PET-OMAD-S (machine-learned potential) predicts that HgZn3Se2Te2 (space group P3m1) has a volume of 27 Å³ per atom. HSE06 gives an ultrathin sheet of LiAlCl₄ (fixed LiGaCl₄ cell) a calculated smallest direct gap of 6.037 eV. MACE-MPA-0 (machine-learned potential) gives MnNiTi₂O₆ (space group R3) (remark: not the ground state) a volume of 11 Å³ per atom. r²SCAN gives NbAl₅ (space group P-3m1) a density of states within about 0.4 eV of the Fermi level of 0.444 states/eV per atom. PBE+U gives Gd2SmPb3Ge2 (space group Cmcm) a volume of 27 Å³ per atom. PBE gives zinc-blende InBi (-2.4% equibiaxial strain in (110)) a volume of 39 Å³ per atom. In experiments on unstrained InBi (P4/nmm), the volume is 29.88 Å³/atom (diffraction). PBE predicts that Y2MnC4 (space group Ibam) has a volume of 13 Å³ per atom. PBE predicts that Cu3Te2 (space group P4mm) (+4.5% biaxial strain in the (001) plane) has a density of states within about 0.2 eV of the Fermi level of 0.467 states/eV per atom. PBE gives Si₂C₃ (space group R3m) (at 9 GPa) a density of states within about 0.2 eV of the Fermi level of 0.059 states/eV per atom. PBE gives Cr₃V₂Si₃ (space group Ibam) a largest spin moment on one atom of 0.000 μB. PBE predicts that Ge (space group Cmcm) has a lowest optical phonon at the zone centre (negative if imaginary) of 30.77 cm⁻¹. r²SCAN predicts that Ti₂VCN₂ (space group Imm2) (remark: doubtful: it includes the strain energy of another functional's geometry) has a formation energy of -1.5 eV per atom.